At the PBEsol level, In₅P₄As (100) in Imm2, No. 44 (4.2-Å-thick slab) shows an IP of 5.3 eV. At the PBE+D3(BJ) level, a 2D form of P-gold(I) bromide (5-layer slab) shows an IP of 5.3 eV. According to PBEsol, the (010) surface plane of platinum palladium selenide PtPdSe₄ in P2₁/c, No. 14 (5.9-Å-thick slab) has an IP of 5.2 eV. According to PBE+D3(BJ), a 2D form of In₂SeS in P6₃mc, No. 186 (2-layer slab) (remark: doubtful) has an IP of 5.7 eV. At the HSEsol level, the (10-10) surface plane of scandium aluminum nitride Sc₂AlN₃ in P-3m1, No. 164 (13.4-Å-thick slab) shows an IP of 4.5 eV. At the PBE+D3(BJ) level, a 2D form of GaS (gallium(II) sulfide) in R-3m, No. 166 (1 layer thick) shows an IP of 6.2 eV. In the lab, GaS (P63/mmc) shows an ionisation energy of 6.5 eV. According to rVV10, the (10-10) surface plane of hafnium zirconium sulfide HfZr₂S₆ in P-3m1, No. 164 (8.1-Å-thick slab) has an IP of 6.6 eV. According to r2SCAN, a 2D form of Pt₃Se₅S (remark: doubtful) has an IP of 6.2 eV. At the LDA level, a 2D form of 3R-molybdenum disulphide (3-layer slab) (remark: doubtful) shows an IP of 5.4 eV. Experimentally, MoS2 (2H monolayer, P63/mmc) has an ionisation energy of 6.02 eV (monolayer, UPS). According to PBE+D3(BJ), a 2D form of Hf₃SeS₅ in P31m, No. 157 (1 layer thick) has an IP of 6.2 eV. According to LAK, a film, in (11-20) orientation, of scandium aluminum nitride ScAlN₂ (around 8 Å thick, {110} surface in the parent cubic setting) has an IP of 3.8 eV. According to HSE06, the (110) surface plane of diamond (carbon) (6.3 Å thick hydrogen-passivated film) has an IP of 4.0 eV. According to LDA, the (010) surface plane of SiO₂ (silica) in Cc, No. 9 (12.8-Å-thick slab) has an IP of 6.6 eV. In experiments on SiO2 (amorphous), the ionisation energy is 9.4 eV. At the r2SCAN+D3(BJ) level, a 2D form of stibnite antimony sulfide (1 layer thick) shows an IP of 5.6 eV. According to PBEsol, a sheet of Si3H has an IP of 4.6 eV. According to PBE, cubic cadmium telluride (110) (4.7-Å-thick slab) has an IP of 5.4 eV. Experimentally, it has an ionisation energy of 5.79 eV (single crystal, (110) face, 1x1 surface). According to PBEsol, chalcopyrite copper indium diselenide (110) (6.1-Å-thick slab) has an IP of 5.2 eV. Experiment gives CuInSe2 (I-42d) an ionisation energy of 5.65 eV (single crystal, (011) face, photoelectron spectroscopy). At the revPBE+D3 level, the (11-20) surface plane of CsSbF₆ (cesium hexafluoroantimonate) in R-3, No. 148 (12.2-Å-thick slab) shows an IP of 9.0 eV. At the PBEsol level, the (100) surface plane of indium gallium telluride In₃GaTe₄ in I-42m, No. 121 (4.1-Å-thick slab) shows an IP of 4.9 eV. According to rev-vdW-DF2, a 2D form of CuTe₂Cl in P2₁/c, No. 14 (3-layer slab) has an IP of 5.2 eV. At the PBE level, the (11-20) surface of wurtzite AlAs in P63mc (4.0 Å film) shows an IP of 5.7 eV. In the lab, AlAs (F-43m) shows an ionisation energy of 6 eV. According to r2SCAN, high-temperature barium germanate (001) (6.4-Å-thick slab) has an IP of 5.5 eV. According to HSE06, a 2D form of AlB₃N₄ has an IP of 6.4 eV. According to PBEsol, the (010) surface of GaAlAsP in Cm (11.8 Å film) has an IP of 5.3 eV. According to PBEsol, Ga₂AlNP₂ (100) in Imm2, No. 44 (3.6-Å-thick slab) has an IP of 5.2 eV. At the HSE06 level, the (111) surface of Sr2FeH6 in Fm-3m (4.3 Å film) (remark: doubtful) shows an IP of 3.6 eV. According to PBEsol, In₂GaN₂As (11-20) in P3m1, No. 156 (7.2-Å-thick slab) has an IP of 4.8 eV. At the PBEsol+D3(BJ) level, a sheet of Al2TeSe (remark: doubtful) shows an IP of 5.1 eV. According to PBEsol, the (010) surface of Sc2GeHfO7 in Cm (8.8 Å film) has an IP of 6.9 eV. At the HSE06 level, the (010) surface of CsNC in Amm2 (17.2 Å film) shows an IP of 6.8 eV. At the HSE06@PBE level, neutral V(Se) in a sheet of WSSe (36 atoms per supercell) (remark: doubtful) shows an IP of 6.0 eV. At the PBE level, the (001) surface of TiO2-II in Pbcn (9.9 Å film) shows an IP of 7.0 eV. Experiment gives TiO2 (P42/mnm) an ionisation energy of 7.57 eV (single crystal, (001) face, UPS work function plus XPS valence-band edge).